- tetragonal RuIrCuAg (P4mm): PBEsol volume per atom 13.9 Å³ per atom
- tetragonal ordered Si0.5Ge0.25Sn0.25 (P-4m2), -0.5% isotropic strain within the (001) plane: r2SCAN volume per atom 24.0 Å³ per atom
- normal spinel MgAl2O4: PBE volume per atom 9.8 Å³ per atom; vs measured: volume 9.45 Å³/atom (diffraction)
- corundum-type Ga2O3, P = 12 GPa: PBEsol volume per atom 9.3 Å³ per atom; vs measured: Ga2O3 (C2/m) at ambient pressure: volume 10.44 Å³/atom (273 K, diffraction)
- cubic BAs (F-43m): PBE volume per atom 14.0 Å³ per atom; vs measured: volume 13.63 Å³/atom (diffraction)
- zinc-blende Sn0.5Ge0.5, -3% isotropic strain within the (001) plane: PET-OMAD-S (machine-learned potential) volume per atom 27.7 Å³ per atom
- α-GeTe (R3m), +0.8% biaxial strain in the (0001) plane: SCAN volume per atom 26.6 Å³ per atom; vs measured: unstrained GeTe (Fm-3m): volume 26.81 Å³/atom (diffraction)
- β-Li3N, uniaxially strained by -1.5% along [1-100]: WC volume per atom 8.7 Å³ per atom; vs measured: unstrained Li3N (P6/mmm): volume 11.36 Å³/atom (diffraction)